{"compound": "Zn2CdMg4STe6", "space_group": "Cm", "method": "r2SCAN", "mean atomic volume [Å^3/atom]": 30.7}
{"compound": "C7H5IO2", "space_group": "P21", "system": "at 3 gigapascals", "method": "r²SCAN+D3(BJ)", "direction-averaged hole mass mh (harmonic mean) [m_0]": 1.242}
{"compound": "Mn2Pd4InSb (manganese palladium indium antimonide)", "space_group": "R-3m", "method": "MACE-MPA-0 (machine-learned potential)", "E_f [eV atom⁻¹]": -0.39}
{"compound": "Cd4ZnSeTe4", "space_group": "I-4m2", "method": "PET-OMAD-S (machine-learned potential)", "C44 [GPa]": 21.35, "Voigt-Reuss-Hill Poisson ratio ν_VRH": 0.339, "aggregate compressional wave velocity VP [km/s]": 3.331, "transverse acoustic velocity vT in polycrystalline form [km/s]": 1.646, "θD from the mean sound velocity [K]": 173.8}
{"compound": "Hf2TiSSe5", "space_group": "P3m1", "system": "(0001) in-plane biaxial strain of +0.5%", "method": "vdW-DF3-opt1", "DOS within ~0.2 eV of EF [states/eV per atom]": 0.119}
{"compound": "C2H4O2SSe", "space_group": "Pc", "system": "at 6 gigapascals", "method": "r²SCAN+D3(BJ)", "direction-averaged hole mass mh (harmonic mean) [m_0]": 1.144}
{"compound": "Ca3SnO5 (calcium tin oxide)", "space_group": "I4/mcm", "method": "HSE06", "calculated lowest direct bandgap [eV]": 2.782}
{"compound": "Sn3Ti2Se7Te3", "space_group": "P3m1", "method": "vdW-DF2", "remark": "doubtful: it includes the strain energy of another functional's geometry", "E_f [eV atom⁻¹]": -0.38}
{"compound": "Sr-Pt-Pd-Pb compound Sr2PtPdPb4", "space_group": "Amm2", "method": "PET-MAD-S 1.6 (machine-learned potential)", "mean atomic volume [Å^3/atom]": 27.1}
{"compound": "Rh4Sb4SeS3", "space_group": "R3", "method": "HSE06", "calculated bandgap energy [eV]": 1.45}
{"compound": "C4H14Br2CoN2O6", "space_group": "P21/c", "method": "r2SCAN", "remark": "without LO-TO splitting", "highest phonon wavenumber at q = 0 (without LO–TO splitting) [cm^-1]": 3600}
{"compound": "Mn-Au-Ga compound MnAu3Ga", "space_group": "P21/m", "method": "HSE06", "magnetic moment [μ_B/atom]": 0.91}
{"compound": "B4SbAsP2", "space_group": "Pm", "system": "applied [010]–[001] shear of +3%", "method": "HSE06", "calculated bandgap energy [eV]": 0.92}
{"compound": "MnP-type palladium monogermanide", "space_group": "Pnma", "system": "at 7.5 gigapascals", "method": "r2SCAN", "DOS within ~0.2 eV of EF [states/eV per atom]": 0.221}
{"compound": "C8H6I4", "space_group": "P-1", "method": "LDA", "remark": "doubtful", "CBM effective mass [m_0]": 4.96}
{"compound": "RbCo2Se2", "space_group": "I4/mmm", "method": "MS-PBEl", "remark": "doubtful: it relaxed to a cell whose proportions differ from the given one's by over 8%", "magnetic moment [μ_B/atom]": 0.94}
{"compound": "Mo4CoRh", "space_group": "F-43m", "system": "on the lattice of Cr4CoRh", "method": "MS-B86bl", "DOS within ~0.2 eV of EF [states/eV per atom]": 0.616}
{"compound": "CaPS3", "space_group": "R-3", "method": "PET-OMat-S+D3(BJ) (machine-learned potential)", "E_f [eV atom⁻¹]": -1.15}
{"compound": "LaHf5N4 (lanthanum hafnium nitride)", "space_group": "C2/m", "method": "PET-OMat-S (machine-learned potential)", "E_f [eV atom⁻¹]": -1.27}
{"compound": "Ti-Nb-Ga compound Ti2NbGa2", "space_group": "P4/mbm", "method": "PBEsol", "remark": "without LO-TO splitting", "highest phonon wavenumber at q = 0 (without LO–TO splitting) [cm^-1]": 338}
{"compound": "La2ScInO6 (lanthanum scandium indium oxide)", "space_group": "C2/m", "method": "LDA", "remark": "doubtful", "direction-averaged hole mass mh (harmonic mean) [m_0]": 1.332}
{"compound": "TiPtIn", "space_group": "P-62m", "method": "MACE-MPA-0 (machine-learned potential)", "C44 [GPa]": 48.60, "Voigt-Reuss-Hill Poisson ratio ν_VRH": 0.369, "aggregate compressional wave velocity VP [km/s]": 4.214, "transverse acoustic velocity vT in polycrystalline form [km/s]": 1.920, "θD from the mean sound velocity [K]": 246.1}
{"compound": "Nb2Re2Se5Te3", "space_group": "P3m1", "system": "in the Pt2Re2Se5Te3 lattice", "method": "GAM", "magnetic moment [μ_B/atom]": 0.07}
{"compound": "cesium lead triiodide (CsPbI3)", "space_group": "Cmcm", "method": "LAK", "remark": "doubtful", "direction-averaged hole mass mh (harmonic mean) [m_0]": 0.675}
{"compound": "Ti3Cu4", "space_group": "I4/mmm", "system": "-0.8% uniaxial strain along [001]", "method": "EAM (force field)", "mean atomic volume [Å^3/atom]": 14.4, "measured": "unstrained Ti3Cu4 (I4/mmm): volume = 13.86 Å³/atom (diffraction)"}
{"compound": "LaRu2GeSi", "space_group": "I4mm", "method": "PBEsol", "E_f [eV atom⁻¹]": -0.79}
{"compound": "NbV2Sb", "space_group": "Ama2", "method": "AM05", "DOS within ~0.2 eV of EF [states/eV per atom]": 0.649}
{"compound": "Y-Sc-Rh-Pd compound Y5ScRh3Pd3", "space_group": "Imm2", "method": "r2SCAN", "a [Å]": 4.846, "b [Å]": 14.59, "lattice constant c [Å]": 6.817, "density [g/cm³]": 7.702, "average nearest-neighbor distance [Å]": 2.909}
{"compound": "Co-Pt compound CoPt3", "space_group": "P4/nmm", "method": "PBEsol+DMFT", "maximum PM-phase persistent d-shell moment [μ_B]": 1.300, "largest instantaneous d-electron local moment [μ_B]": 1.799, "mass enhancement m*/m": 2.443}
{"compound": "carbon dioxide (CO2)", "space_group": "P42/mnm", "system": "at 1 gigapascals", "method": "HSE06+D3", "lowest ω_opt(Γ) (< 0 if imaginary) [cm^-1]": 101.6}
{"compound": "Ca4Ti3O10", "space_group": "I4/mmm", "method": "PBEsol", "mean atomic volume [Å^3/atom]": 11.7}
{"compound": "BaPrAlO4 (barium praseodymium aluminum oxide)", "space_group": "Fmm2", "method": "r2SCAN", "remark": "doubtful: the cell isn't fully relaxed", "highest spin moment of any atom [μ_B]": 1.861}